Calculated properties

Within DFT-HSE06, TiMg2O4 (space group No. 55) is found to have a calculated min. direct gap of 4.24 eV.

Cu5LuS4 (space group No. 10) (NM calculation) was studied in DFT-PBE, where its calculated min. direct gap equals 1.05 eV.

CsCrF3 (space group I4/mcm) was studied in r2SCAN+rVV10, where its calculated min. direct gap equals 1.94 eV.

Within DFT-HSE06, AlBO3 (space group C2/m) is found to have a calculated min. direct gap of 8.47 eV.

Measurements on NaSbO3 (R-3) find a band gap of 3.6 eV (ilmenite). Within DFT-HSE06, ilmenite NaSbO3 (space group R-3) is found to have a calculated min. direct gap of 4.86 eV.

Hg3TlO2F3 (space group No. 8) was studied in DFT-HSE06, where its calculated min. direct gap equals 3.17 eV.

Co3Ni4Na3O14 (space group No. 148) (NM calculation) was studied in r2SCAN+rVV10, where its calculated min. direct gap equals 0.63 eV.

Na2CaCl4 (space group I-42d) was studied in r2SCAN+rVV10, where its calculated min. direct gap equals 6.01 eV.

Within DFT-HSE06, ReNCl2 (space group No. 44) is found to have a calculated min. direct gap of 2.25 eV.

Within DFT-HSE06, Re2FeO8 (space group No. 12) is found to have a calculated min. direct gap of 2.71 eV and a mass density of 4.75 g/cm³.

Within DFT-HSE06, LiNa3Ge2O6 (space group No. 4) is found to have a calculated min. direct gap of 5.13 eV.

RbOH (space group No. 144) was studied in DFT-r2SCAN, where its calculated min. direct gap equals 4.71 eV.

Within DFT-HSE06, SrSe11O23 (space group No. 6) is found to have a calculated min. direct gap of 4.43 eV.

Within DFT-HSE06, LiAl(SO4)2 (space group C2) is found to have a calculated min. direct gap of 7.75 eV, a mass density of 2.05 g/cm³ and a ΔE vs. competing phases of 37 meV per atom.

Within DFT-HSE06, YBO3 (space group No. 20) is found to have a calculated min. direct gap of 6.43 eV.

Within DFT-r2SCAN, Pb2CaTeO6 (space group No. 15) is found to have a calculated min. direct gap of 3.50 eV.

Within DFT-HSE06, KIOF4 (space group Cm) is found to have a calculated min. direct gap of 6.89 eV.

Within r2SCAN+U, FeLiF4 (space group No. 109) is found to have a calculated min. direct gap of 3.85 eV.

Within DFT-HSE06, Ca3Si2P4 (space group No. 14) is found to have a calculated min. direct gap of 1.53 eV.

When CsCdBr3 (P63/mmc) is measured, the optical gap is 4.1 eV (experimental value quoted from earlier work). CsCdBr3 (space group P63/mmc) was studied in DFT-HSE06, where its calculated min. direct gap equals 4.12 eV.

Within DFT-HSE06, CaS2H2 (space group No. 164) is found to have a calculated min. direct gap of 5.00 eV.

Experimentally, HfSrO3 (Pnma) has a band gap of 6.1 eV (film, spectroscopic ellipsometry). Experimentally, HfSrO3 (orthorhombic perovskite, Pnma) has a density of 7.6 g/cm³. tetragonal perovskite HfSrO3 was studied in r2SCANh, where its calculated min. direct gap equals 5.61 eV and its mass density equals 7.66 g/cm³.

PdNi2Br6 (space group No. 162) was studied in r2SCAN+rVV10, where its calculated min. direct gap equals 1.20 eV.

Na2PdH3 (space group Cmmm) was studied in DFT-HSE06, where its calculated min. direct gap equals 0.84 eV and its mass density equals 2.93 g/cm³.

Within DFT-PBE, Rb3GdI6 (space group R3) is found to have a calculated min. direct gap of 1.66 eV.

Within DFT-r2SCAN, BeNa2SiO4 (space group No. 31) is found to have a calculated min. direct gap of 4.51 eV.

MgLi2GeS4 (space group No. 82) was studied in DFT-r2SCAN, where its calculated min. direct gap equals 3.41 eV.

Sb2O5 (space group No. 9) was studied in DFT-PBEsol, where its calculated min. direct gap equals 1.66 eV.

Within DFT-HSE06, Sn2AcBr7 (space group No. 4) is found to have a calculated min. direct gap of 3.78 eV.

Within DFT-HSE06, Nb2TiMgPb4O12 (space group No. 25) is found to have a calculated min. direct gap of 3.65 eV.

BiAsP2Se6 (space group No. 1) was studied in DFT-HSE06, where its calculated min. direct gap equals 1.17 eV.

BeHPO4·H2O (space group No. 9) was studied in DFT-HSE06, where its calculated min. direct gap equals 7.78 eV.